Simulation summary

Task: estimate the PET-OMAD-S (machine-learned potential) result for trigonal PbGe₃ (P3m1).
Answer: mean atomic volume 27 Å^3/atom

Q: What does PBE give for monoclinic TiNb₂TaC₄ (P2/m)?
A: The mean atomic volume is 11 Å^3/atom.

Q: What does PET-OMat-S (machine-learned potential) give for Sr2TiMnO6 (P4/mmm) (remark: not the ground state)?
A: The mean atomic volume is 12 Å^3/atom.

Task: estimate the SevenNet-l3i5 (machine-learned potential) result for RbNaGeF6 (P3m1).
Answer: mean atomic volume 17 Å^3/atom

Q: What does PBEsol give for Hf3Zr2O10 (I4/mmm) (+1.5% biaxial strain in the (001) plane)?
A: The mean atomic volume is 11 Å^3/atom.

Q: What does PBEsol give for Na3Bi (Fm-3m)?
A: The mean atomic volume is 27 Å^3/atom.

Q: What does MACE-MPA-0 (machine-learned potential) give for orthorhombic Ag₅CuSn₂ (Pmm2)?
A: The mean atomic volume is 19 Å^3/atom.

Task: estimate the PBEsol result for rhombohedral Cd₂HfGeO₆ (R3) (P = 4 GPa).
Answer: mean atomic volume 11 Å^3/atom

Task: estimate the PET-MAD-S 1.6 (machine-learned potential) result for GaAl2N3 (P3m1) (-0.5% biaxial strain in the (0001) plane).
Answer: mean atomic volume 11 Å^3/atom

Q: What does PBEsol give for tetragonal La₂MnHfO₆ (P4/mmm) (P = 3 GPa)?
A: The mean atomic volume is 12 Å^3/atom.

Task: estimate the MACE-MPA-0 (machine-learned potential) result for VPd3 (Fmmm).
Answer: mean atomic volume 15 Å^3/atom
When VPd3 (I4/mmm) is measured, the volume is 14.34 Å³/atom (diffraction).

Task: estimate the PET-OMAD-S (machine-learned potential) result for orthorhombic PbSi₃C₂Ge₂ (Cmm2).
Answer: mean atomic volume 17 Å^3/atom

Q: What does GFN1-xTB (tight binding) give for W2S3Se (P3m1) (remark: doubtful: it relaxed to a cell whose proportions differ from the given one's by over 8%)?
A: The mean atomic volume is 17 Å^3/atom.

Q: What does PBE give for monoclinic GaAl₂BP₄ (Pm)?
A: The mean atomic volume is 18 Å^3/atom.

Q: What does PBEsol give for trigonal CaAl₂Si₂ (P3̄m1) (+2% isotropic strain within the (0001) plane)?
A: The mean atomic volume is 21 Å^3/atom.
Experimentally, unstrained CaAl2Si2 (P-3m1) has a volume of 21.11 Å³/atom (diffraction).

Task: estimate the PBE result for cubic ordered Mo₀.₂₅W₀.₇₅ (Fm3̄m).
Answer: mean atomic volume 16 Å^3/atom

Q: What does CHGNet 0.3.0 (machine-learned potential) give for argutite (GeO₂)?
A: The mean atomic volume is 10 Å^3/atom.
When GeO2 (P42/mnm) is measured, the volume is 9.22 Å³/atom (diffraction).

Q: What does PET-MAD-S 1.6 (machine-learned potential) give for monoclinic ZrSiO₄ (P2/c) (P = 1.5 GPa)?
A: The mean atomic volume is 11 Å^3/atom.
Experimentally, ZrSiO4 (I41/amd) at ambient pressure has a volume of 10.88 Å³/atom (diffraction).

Q: What does MACE-MPA-0 (machine-learned potential) give for SiGe (Cm) (at 1.5 GPa)?
A: The mean atomic volume is 21 Å^3/atom.

Task: estimate the PBE+D4 result for w-BN (P63mc) (+2.4% biaxial strain in the (0001) plane).
Answer: mean atomic volume 6 Å^3/atom
In the lab, unstrained BN (F-43m) shows a volume of 5.91 Å³/atom (diffraction).

Q: What does PET-OMat-S (machine-learned potential) give for tetragonal TiVMnFe (P4mm)?
A: The mean atomic volume is 12 Å^3/atom.

Task: estimate the PET-OMAD-S (machine-learned potential) result for Ga3NPAs (Imm2).
Answer: mean atomic volume 18 Å^3/atom

Q: What does non-SCC DFTB (tight binding) give for tetragonal SiO₂ (I4₁/amd) (+3% isotropic strain within the (100) plane)?
A: The mean atomic volume is 9 Å^3/atom.
As measured, unstrained SiO2 (P3221) has a volume of 12.55 Å³/atom (diffraction).

Q: What does optB88-vdW give for C15 ZrZn2 (Fd-3m) (at 5 GPa)?
A: The mean atomic volume is 16 Å^3/atom.
As measured, ZrZn2 (Fd-3m) at ambient pressure has a volume of 16.86 Å³/atom (diffraction).

Q: What does vdW-DF-C09 give for cubic Sn₅C₃ (P4̄3m)?
A: The mean atomic volume is 21 Å^3/atom.

Q: What does GFN1-xTB (tight binding) give for Ga5AlAs6 (R3) (+3.6% biaxial strain in the (0001) plane)?
A: The mean atomic volume is 25 Å^3/atom.

Task: estimate the rigid-ion Morse (force field) result for orthorhombic Si₂GeO₆ (C222) (uniaxial strain ε = +0.8% along [100]).
Answer: mean atomic volume 15 Å^3/atom

Task: estimate the PBE result for tetragonal CaBaZr₂O₆ (P4/mmm).
Answer: mean atomic volume 15 Å^3/atom

Task: estimate the r2SCAN result for tetragonal CdSnSb₂ (I4̄2d) (+0.75% isotropic strain within the (001) plane).
Answer: mean atomic volume 35 Å^3/atom

Q: What does PBE give for tetragonal K₂CuBiF₆ (P4/mmm)?
A: The mean atomic volume is 19 Å^3/atom.

Q: What does PBEsol give for FeNiO2 (C2/m) (-2.25% uniaxial strain along [010])?
A: The mean atomic volume is 9 Å^3/atom.

Task: estimate the PBEsol result for RuPt (P-6m2).
Answer: mean atomic volume 14 Å^3/atom